According to PBEsol, SnMnSr [P4/nmm, #129] (under 0.5 GPa) has a largest local spin magnetic moment μ_spin of 3.598 μB. At the LDA level, MoAlF6 [Fm-3m] shows a largest local spin magnetic moment μ_spin of 2.512 μB. At the r2SCAN+D3(BJ) level, C10H12Br2CuN4O2 [P-1, #2] (under 2 GPa) shows a largest local spin magnetic moment μ_spin of 0.555 μB. According to r²SCAN, MoRaF6 [R-3m, #166] (under biaxial strain of +2% in the (11-20) plane) has a largest local spin magnetic moment μ_spin of 1.707 μB and an average of the two in-plane principal stresses (tension taken as positive) of 1.512 GPa. Experimentally, LiCrO2 (R-3m) has an ordered moment of 2.68 μB (for Cr, give or take 0.13). At the PBE0 level, layered LiCrO2 [R-3m] (spins alternating (11-20) planes) shows a largest local spin magnetic moment μ_spin of 2.841 μB. Experimentally, unstrained MnCsSb (P4/nmm) has an ordered moment of 4.31 μB (for Mn, at 10 K, by neutron diffraction). At the PBEsol level, MnCsSb [P4/nmm, #129] (at the lattice parameters of RbMnSb) shows a largest local spin magnetic moment μ_spin of 3.732 μB, a MAE per atom (> 0 for easy axis) of 0.148 meV per atom, a magnetocrystalline anisotropy constant K (K > 0 for an easy axis) of 0.796 MJ/m³ and an orbital part of the moment on the most strongly magnetic element of 0.045 μB. According to optB86b-vdW+U, LaCmBr3Cl3 [P-6, #174] has a largest local spin magnetic moment μ_spin of 6.881 μB. At the HSE06 level, Fe3CaO4 [Pm-3m, #221] (uud state) shows a largest local spin magnetic moment μ_spin of 3.524 μB and an energy referenced to the calculation started from parallel spins of -4.967 meV per Fe atom. According to EV93, CmO2 [Fm-3m, #225] (under biaxial strain of -0.5% in the (111) plane) has a largest local spin magnetic moment μ_spin of 6.291 μB. According to TPSS, Cs2NaCrF6 [Fm-3m] has a largest local spin magnetic moment μ_spin of 2.803 μB. When CuF2 (P21/c) is measured, the ordered moment is 0.75 μB (for Cu, at 1.9 K, by neutron diffraction, on a powder). According to r²SCAN, CuF2 [P42/mnm] (remark: not the ground state) has a largest local spin magnetic moment μ_spin of 0.756 μB. At the HSE06 level, HoAgRb2F6 [P4/mmm, #123] shows a largest local spin magnetic moment μ_spin of 3.929 μB. At the SOGGA level, VNbTaO6 [Cm, #8] (parallel spin alignment) shows a largest local spin magnetic moment μ_spin of 2.421 μB. In experiments on CrCl3 (R-3), the ordered moment is 2.86 μB (single crystal, for Cr, 5.5 K, single-crystal neutron diffraction). At the PBEsol level, chromic chloride (CrCl3) [Pm-3m, #221] (remark: doubtful) shows a largest local spin magnetic moment μ_spin of 3.893 μB. When unstrained WMn3O6 (Ni3TeO6-type, R3) is measured, the ordered moment is 4.2 μB (for Mn, 5 K, neutron powder diffraction). At the r²SCAN level, WMn3O6 [R-3, #148] (-1.5% [11-20] uniaxial strain, lateral dimensions fixed) (remark: not the ground state) shows a largest local spin magnetic moment μ_spin of 4.484 μB, an energy difference ΔE with respect to the unstrained lattice of 2.202 meV per atom and a uniaxial tensile stress (negative in compression) of -3.588 GPa. According to AK13, FeTlO3 [R-3] (+2.25% shear strain between [1-100] and [11-20]) has a largest local spin magnetic moment μ_spin of 2.419 μB. At the HSE06 level, gadolinium copper oxide (Gd2CuO4) [I4/mmm, #139] shows a largest local spin magnetic moment μ_spin of 6.841 μB. According to r²SCAN, NiVLu2O6 [R-3, #148] (at the lattice parameters of La2VNiO6) has a largest local spin magnetic moment μ_spin of 1.650 μB. According to HSE06, MoPbF6 [P312, #149] has a largest local spin magnetic moment μ_spin of 1.729 μB. According to r²SCAN, wolframite-type manganese(II) molybdate (at the lattice parameters of MgMoO4) has a largest local spin magnetic moment μ_spin of 4.332 μB and a median of the optical transition energies of 2.406 eV. At the PBEsol level, CoCa3O6 [Fm-3m, #225] shows a largest local spin magnetic moment μ_spin of 1.350 μB. According to LMBJ, Bi2CuFeO6 [R3, #146] (remark: not the ground state) has a largest local spin magnetic moment μ_spin of 1.233 μB. At the r²SCAN level, MoSbF6 [R-3] shows a largest local spin magnetic moment μ_spin of 2.592 μB. At the r2SCAN+D3(BJ) level, AgRuF6 [P-31c, #163] shows a largest local spin magnetic moment μ_spin of 1.789 μB.